According to DFT (PBEsol), NiAgCuAl₅ [P3m1, #156] has a volume per atom of 14.9 A^3/atom. According to r2SCAN meta-GGA, Mg2AgAu3Hg10 [Cm] has a volume per atom of 23.0 A^3/atom. At the r2SCAN+D3(BJ) level, TiMoS₂Se₂ [P3m1, #156] shows a volume per atom of 19.8 A^3/atom. At the GFN1-xTB (tight binding) level, PbSi₄C₅ [Cm, #8] shows a volume per atom of 12.2 A^3/atom. At the HISS level, CaRh3Ge2 [P6/mmm] (-1% uniaxial strain along [0001]) shows a volume per atom of 16.8 A^3/atom. According to PET-OMAD-S (machine-learned potential), MgSnBi2 [I-42d] (at 6 GPa) has a volume per atom of 32.5 A^3/atom. At the HSE06 hybrid DFT level, rocksalt germanium(II) telluride shows a volume per atom of 26.4 A^3/atom. In the lab, it shows a volume of 27.27 Å³/atom (diffraction). According to PET-OMAD-S (machine-learned potential), ZnAlInS2Te2 [C2] has a volume per atom of 26.8 A^3/atom.